Simulation summary

Calculations on LuBiO2I2 (P4mm) with rVV10 (remark: without LO-TO splitting) yield a highest zone-center phonon of 461 cm-1.
Calculations on cadmium cobalt phosphide (CdCo₂P₂) (I4/mmm) (under biaxial strain of +1.5% in the (100) plane, other dimensions fixed) with MACE-MPA-0 (machine-learned potential) (remark: without LO-TO splitting) yield a highest zone-center phonon of 361 cm-1.
With DFT-HSE06, we obtain for Ga₂Al₃P₂Sb₃ (R3m) (remark: without LO-TO splitting) a highest zone-center phonon of 391 cm-1.
Calculations on Pb₃Sn₂Se₂Te₃ (R3m) with DFT-PBEsol (remark: without LO-TO splitting) yield a highest zone-center phonon of 140 cm-1.
Calculations on MgAgP (P4/nmm) with DFT-PBEsol (remark: without LO-TO splitting) yield a highest zone-center phonon of 330 cm-1.
With DFT-r2SCAN, we obtain for calcium magnesium phosphide (CaMg₂P₂) (P3̄m1) (ε = -3.6% along [0001], all other strain components zero) (remark: without LO-TO splitting) a highest zone-center phonon of 337 cm-1.
With PET-OMAD-S (machine-learned potential), we obtain for Ga2SiTe (I-42d) (remark: without LO-TO splitting) a highest zone-center phonon of 397 cm-1.
Calculations on tritantalum pentanitride (Ta₃N₅) (Cmcm) (+2.25% isotropic strain within the (010) plane) with DFT-PBEsol (remark: without LO-TO splitting) yield a highest zone-center phonon of 864 cm-1. Measurements on Ta3N5 (orthorhombic Ta3N5, Cmcm) find a highest zone-centre phonon of 910 cm⁻¹ (film, 300 K, Raman spectroscopy).
With rVV10, we obtain for solid hydrogen peroxide (HO) (P41212) (+0.8% biaxial strain in the (110) plane) (remark: without LO-TO splitting) a highest zone-center phonon of 3196 cm-1.
With rVV10, we obtain for PbBrI (P2₁/m) (remark: without LO-TO splitting) a highest zone-center phonon of 118 cm-1.
With DFT (LDA), we obtain for GeSbSe3 (R-3) (remark: without LO-TO splitting) a highest zone-center phonon of 314 cm-1.
Calculations on ZrRuBr6 (P31m) (on the lattice of ZrRuI6) with r2SCAN+rVV10 (remark: without LO-TO splitting) yield a highest zone-center phonon of 247 cm-1.
With DFT-PBEsol, we obtain for magnesium gallium selenide (MgGa₂Se₄) (Fd3̄m) (remark: without LO-TO splitting) a highest zone-center phonon of 282 cm-1.
Calculations on Y10PN (P2/m) (+2% biaxial strain in the (001) plane) with PET-OMat-S (machine-learned potential) (remark: without LO-TO splitting) yield a highest zone-center phonon of 360 cm-1.
Calculations on Ti2ZnPb (P4/mmm) (on the lattice of Ti2ZnGa) with DFT-r2SCAN (remark: without LO-TO splitting) yield a highest zone-center phonon of 350 cm-1.
With DFT-PBEsol, we obtain for calcium aluminum silicide (CaAlSi) (Cmcm) (remark: without LO-TO splitting) a highest zone-center phonon of 330 cm-1.
Calculations on Rb₂HgBi intermetallic (Cmcm) with DFT-PBEsol (remark: without LO-TO splitting) yield a highest zone-center phonon of 104 cm-1.
Calculations on RuIrNiAl3 (P3m1) with DFT-PBEsol (remark: without LO-TO splitting) yield a highest zone-center phonon of 352 cm-1.
Calculations on barium yttrium gold telluride (BaYAuTe₃) (Cmcm) with DFT-PBEsol (remark: without LO-TO splitting) yield a highest zone-center phonon of 164 cm-1.
With DFT-PBEsol, we obtain for D022 MoNi₃ (remark: without LO-TO splitting) a highest zone-center phonon of 265 cm-1.
With DFT-r2SCAN, we obtain for Cu₂Au₂Ag intermetallic (C2/c) (+0.75% isotropic strain within the (001) plane) (remark: without LO-TO splitting) a highest zone-center phonon of 204 cm-1.
Calculations on SiSe2 (I-42d) with DFT-PBEsol (remark: without LO-TO splitting) yield a highest zone-center phonon of 443 cm-1. In the lab, SiSe2 (bulk chain structure of edge-sharing tetrahedra, Ibam) shows a highest zone-centre phonon of 515 cm⁻¹ (Raman).
Calculations on Mo₄S₃SeTe₄ (P3m1) (-1.6% isotropic strain within the (0001) plane) with rVV10 (remark: without LO-TO splitting) yield a highest zone-center phonon of 414 cm-1.
Calculations on PbB2GeO6 (R-3) (on the lattice of CaB2GeO6) with MACE-MPA-0 (machine-learned potential) (remark: without LO-TO splitting) yield a highest zone-center phonon of 1256 cm-1.
With DFT-HSE06, we obtain for HgCd5S3Se3 (P3m1) (remark: without LO-TO splitting) a highest zone-center phonon of 289 cm-1.
With PET-MAD-S 1.6 (machine-learned potential), we obtain for Ba₃Hf₃Sb₂P₄ (P1̄) (remark: without LO-TO splitting) a highest zone-center phonon of 315 cm-1.
Calculations on barium hexafluorostannate (BaSnF₆) (R3̄m) (+2% [112̄0] uniaxial strain) with DFT-PBEsol (remark: without LO-TO splitting) yield a highest zone-center phonon of 562 cm-1.
Calculations on Mg₃ZnS₂Te₂ (R3m) with PET-OMat-S (machine-learned potential) (remark: without LO-TO splitting) yield a highest zone-center phonon of 356 cm-1.
With DFT-PBEsol, we obtain for CuNi₃In₄ intermetallic (Im3̄m) (remark: without LO-TO splitting) a highest zone-center phonon of 200 cm-1.
Calculations on VWNbRu intermetallic (F4̄3m) with DFT (LDA) (remark: without LO-TO splitting) yield a highest zone-center phonon of 247 cm-1.
Calculations on Se₂O (C2) with rVV10 (remark: doubtful: it relaxed to a cell whose proportions differ from the given one's by over 8%; without LO-TO splitting) yield a highest zone-center phonon of 420 cm-1.
With DFT-PBEsol, we obtain for vanadium boride (V₃B₄) (Immm) (remark: without LO-TO splitting) a highest zone-center phonon of 920 cm-1.